Simulation summary

Experiment gives BaTe (Fm-3m) at ambient pressure a volume of 42.62 Å³/atom (diffraction). Within DFT (r2SCAN), BaTe (barium telluride) (space group P63/mmc, No. 194) (at 1.5 GPa) is found to have a volume per atom of 43 Å³/atom.
When SiC (R3m) is measured, the volume is 10.36 Å³/atom (diffraction). Within r2SCAN+D3(BJ)-ATM, SiC (silicon carbide) (space group P3m1, No. 156) is found to have a volume per atom of 10 Å³/atom.
BaSrCa2P2O (space group I4mm, No. 107) (+0.5% uniaxial strain along [001]) was studied in TM, where its volume per atom equals 25 Å³/atom.
Cr2WRh9 (space group P-3m1, No. 164) was studied in DFT (PBEsol), where its volume per atom equals 13 Å³/atom.
BaPt2P4 (space group Immm) was studied in PET-OMat-S (machine-learned potential), where its volume per atom equals 20 Å³/atom.
Na2PbHgCl6 (space group R3) was studied in DFT (PBEsol), where its volume per atom equals 27 Å³/atom.
Within DFT (PBEsol), AuCuGa2Se4 (space group I-42m, No. 121) is found to have a volume per atom of 23 Å³/atom.
Within PET-MAD-S 1.6 (machine-learned potential), N2H8AtCl (space group F-43m, No. 216) (at 6 GPa) is found to have a volume per atom of 10 Å³/atom.
Measurements on unstrained GaP (F-43m) find a volume of 20.24 Å³/atom (diffraction). Within DFT (LDA), wurtzite GaP (space group P63mc) (+1.5% biaxial strain in the (11-20) plane) is found to have a volume per atom of 20 Å³/atom.
Within r2SCAN+D4, Al5P2AsN2 (space group I-4m2, No. 119) is found to have a volume per atom of 16 Å³/atom.
In experiments on Ga2Se2Te (I41md), the volume is 28.26 Å³/atom (diffraction). Ga2Se2Te (space group C2/m) was studied in DFT (PBEsol), where its volume per atom equals 24 Å³/atom.
BaCaPd2O6 (space group Amm2, No. 38) was studied in DFT (LDA), where its volume per atom equals 12 Å³/atom.
In the lab, unstrained Au2S (Pn-3m) shows a volume of 21.09 Å³/atom (diffraction). Au2S (aurous sulfide) (space group Pn-3m, No. 224) (+0.8% uniaxial strain along [111]) was studied in DFT (r2SCAN), where its volume per atom equals 24 Å³/atom.
When unstrained PtIn2 (Fm-3m) is measured, the volume is 21.37 Å³/atom (diffraction). damiaoite (PtIn2) (+1.5% uniaxial strain along [110]) was studied in WC, where its volume per atom equals 22 Å³/atom.
Measurements on TiPtSn (F-43m) find a volume of 19.48 Å³/atom (diffraction). Within PET-OMat-S+D3(BJ) (machine-learned potential), half-Heusler TiPtSn (space group F-43m) is found to have a volume per atom of 20 Å³/atom.
La2NiZnC (space group P4/mmm, No. 123) was studied in SCAN+rVV10, where its volume per atom equals 21 Å³/atom.
Within DFT (PBEsol), Fe3AlGe2 (space group Cmmm, No. 65) is found to have a volume per atom of 14 Å³/atom.
As measured, TaCo3 (Pm-3m) has a volume of 12.36 Å³/atom (diffraction). Within vdW-DF3-opt1, L12 TaCo3 (space group Pm-3m, No. 221) is found to have a volume per atom of 12 Å³/atom.
Within B1WC, Al2In2PAsSb2 (space group Fmm2, No. 42) is found to have a volume per atom of 27 Å³/atom.
Ca2IrCdC (space group P4/mmm, No. 123) was studied in SCAN, where its volume per atom equals 20 Å³/atom.
PdIn (space group Pm-3m, No. 221) was studied in LAK, where its volume per atom equals 19 Å³/atom.
BiSb3Se6 (space group Pm, No. 6) was studied in SCAN+rVV10, where its volume per atom equals 28 Å³/atom.
SnGe2Si5 (space group Pmm2, No. 25) (-1.2% biaxial strain in the (100) plane) was studied in GFN1-xTB (tight binding), where its volume per atom equals 23 Å³/atom.
Within hybrid DFT (HSE06), Li3TaSe4 (space group P-43m) is found to have a volume per atom of 31 Å³/atom.
Ba4SeTe3 (space group Pmmm, No. 47) was studied in DFT (PBEsol), where its volume per atom equals 40 Å³/atom.
ZrAgGe2 (space group P4/nmm) was studied in hybrid DFT (HSE06), where its volume per atom equals 18 Å³/atom.
Hf2CoN (space group Cmcm, No. 63) was studied in HSEsol, where its volume per atom equals 13 Å³/atom.
PtZr2S3Te3 (space group Cm) was studied in DFT (LDA), where its volume per atom equals 23 Å³/atom.
Within PET-OMat-S (machine-learned potential), Mg2ZnO3 (space group Cc) (+2.4% biaxial strain in the (001) plane) is found to have a volume per atom of 13 Å³/atom.
Within DFT (r2SCAN), GdNi4In (space group F-43m) is found to have a volume per atom of 14 Å³/atom.
W2AlNi (space group Pmm2) was studied in HISS, where its volume per atom equals 14 Å³/atom.
Within SOGGA, Mg2Pb2SnS5 (space group R3m, No. 160) is found to have a volume per atom of 22 Å³/atom.